V₂Nb₅ (R3̄m, no. 166) by RPA@r2SCAN => E_form 0.04 eV atom⁻¹
C₂N₄O₄S₃ (C2/c, no. 15), -2% (001) biaxial strain by HSE06+D3 => volume per atom 15.3 Å³ per atom; vs measured: unstrained C2N4O4S3 (C2/c): volume = 15.61 Å³/atom (293 K, diffraction)
Co₃Ru₃WTi (P4̄m2, no. 115), +2% (100) biaxial strain by TM => density of electronic states g(E) within roughly 0.2 eV on either side of the Fermi level 1.116 states/eV per atom
cubic perovskite MnKCl₃, external pressure of 1 GPa by PBEsol+DMFT => maximum long-time d-shell magnetic moment in the paramagnetic phase 4.843 Bohr magnetons, maximum short-time (τ = 0) d-shell moment 4.859 Bohr magnetons
Zr₂Ba₃O₇ (Immm, no. 71), with the lattice vectors of Ba₃Ti₂O₇ by DFT-PBEsol (remark: doubtful) => mh* (harmonic average over directions) 1.448 m_e
HgCd₃SSe₃ (Pm, no. 6) by DFT-PBEsol => volume per atom 27.5 Å³ per atom
Mn₂PbF₆ (P3̄1m, no. 162), antiferromagnetic order between adjacent (112̄0) planes by optB88-vdW => volume per atom 15.6 Å³ per atom
Cd₂Li₂KRbTe₄ (C222, no. 21) by DFT-r2SCAN => static dielectric constant 11.9
Pb₃Al₂La₂Ge (P3m1, no. 156), +0.8% [112̄0] uniaxial strain by DFT-PBEsol => lattice parameter a 4.834 Å, cell parameter along the c axis 10.82 Å, calculated density 7.732 g/cm3, average nearest-neighbor distance 2.936 Å, shortest Pb nearest-neighbour distance 2.806 Å, longest Pb–neighbour distance in the first coordination sphere 2.867 Å
CeAs5 (P21/m) by DFT-PBEsol => volume per atom 21.5 Å³ per atom
Al₃Ru₄Ti (Cmmm, no. 65) by DFT-r2SCAN => E_form -0.80 eV atom⁻¹
Ga₄In₃P₆As (R3m, no. 160), +3% (0001) biaxial strain by DFT-PBEsol => mh* (harmonic average over directions) 0.351 m_e, total energy per atom referenced to zero strain 18.31 meV/atom, direction-averaged in-plane stress σip (positive for tension) 4.184 GPa
Mn₂C (Pnnm, no. 58), ↑↑↓↓ by DFT-PBEsol => magnetization M 0.00 μB per atom
Mo₃SnS₂Te₆ (P3m1, no. 156) by DFT (LDA) => density of electronic states g(E) within roughly 0.4 eV on either side of the Fermi level 0.267 states/eV per atom
NiPdBa₂Sb₂ (P6̄m2, no. 187), +2.4% (0001) biaxial strain by DFT-PBEsol => perpendicular strain ε⊥ along the (0001) normal -1.968 %
SbSe₂ (C2/m, no. 12), +2% (001) biaxial strain by HSE06+D3 => lattice parameter a 11.55 Å, b lattice parameter 4.103 Å, cell parameter along the c axis 7.989 Å, calculated density 5.283 g/cm3, average nearest-neighbor distance 2.496 Å, shortest Sb nearest-neighbour distance 2.564 Å
FeCr₂ (P3̄m1, no. 164) by MVS => magnetization M 0.90 μB per atom
Rh₃MnSc₂ (P3̄m1, no. 164) by PET-OMat-S (machine-learned potential) (remark: without LO-TO splitting) => highest phonon wavenumber at q = 0 (without LO–TO splitting) 251 cm^-1
Ti2BiAs (R-3m), on the lattice of Zr2BiAs by DFT-r2SCAN => density of electronic states g(E) within roughly 0.2 eV on either side of the Fermi level 0.777 states/eV per atom, Fermi velocity averaged over the Fermi surface 2.409 10⁵ m/s, arithmetic mean of the Voigt and Reuss shear moduli 27.34 GPa, aggregate Young's modulus Y (VRH) 68.84 GPa, C11 84.89 GPa, C12 38.20 GPa
ZrHfO₄ (Pm, no. 6) by TASK => me* 1.23 m_e
Cs2TlBr3 (Immm) by PET-OMat-S (machine-learned potential) => bulk modulus K 12 GPa
Mn₃CoFe₂ (P2/m, no. 10), with the lattice vectors of Fe₂CoPt₃ by DFT-r2SCAN => density of electronic states g(E) within roughly 0.2 eV on either side of the Fermi level 0.579 states/eV per atom, near-EF spin polarization -53.64 %, highest spin magnetic moment among all atomic sites 3.842 Bohr magnetons
V₂SSe₃ (Pmn2₁, no. 31), with the lattice vectors of Sn₂SSe₃ by r2SCAN+rVV10 => magnetization M 0.40 μB per atom
La2MnZnAs2O2 (P-4m2) by DFT-PBEsol => me* 0.67 m_e
Pd₃ScB (Pm3̄m, no. 221) by DFT-PBEsol => volume per atom 14.5 Å³ per atom
C₃₂H₃₀O₈S₂ (P1̄, no. 2), external pressure of 0.5 GPa by r2SCAN+D3(BJ) => volume per atom 9.1 Å³ per atom; vs measured: C32H30O8S2 (P-1) at ambient pressure: volume = 9.78 Å³/atom (100 K, diffraction)
Ru₂Nb₃TaSi₄ (Cm, no. 8) by DFT-r2SCAN => calculated density 8.594 g/cm3, average nearest-neighbor distance 2.477 Å, lattice parameter a 8.649 Å, b lattice parameter 5.170 Å, cell parameter along the c axis 7.402 Å, angle β between the conventional lattice vectors a and c 115.3 °
CaBeSbH (P3m1) by WC => me* 0.52 m_e
InLuTe₃ (Cmc2₁, no. 36) by DFT-r2SCAN (remark: doubtful: it includes the strain energy of another functional's geometry) => E_form -0.99 eV atom⁻¹
C₄H₁₂Br₄FeP (F4̄3m, no. 216), -1% (001) biaxial strain by TASK => highest spin magnetic moment among all atomic sites 3.989 Bohr magnetons
AlRu₅Nb₄ (P4/mmm, no. 123) by PET-OMat-S (machine-learned potential) (remark: without LO-TO splitting) => highest phonon wavenumber at q = 0 (without LO–TO splitting) 347 cm^-1
CdNi₆Mn (P4/mmm, no. 123) by DFT-PBEsol => E_form 0.03 eV atom⁻¹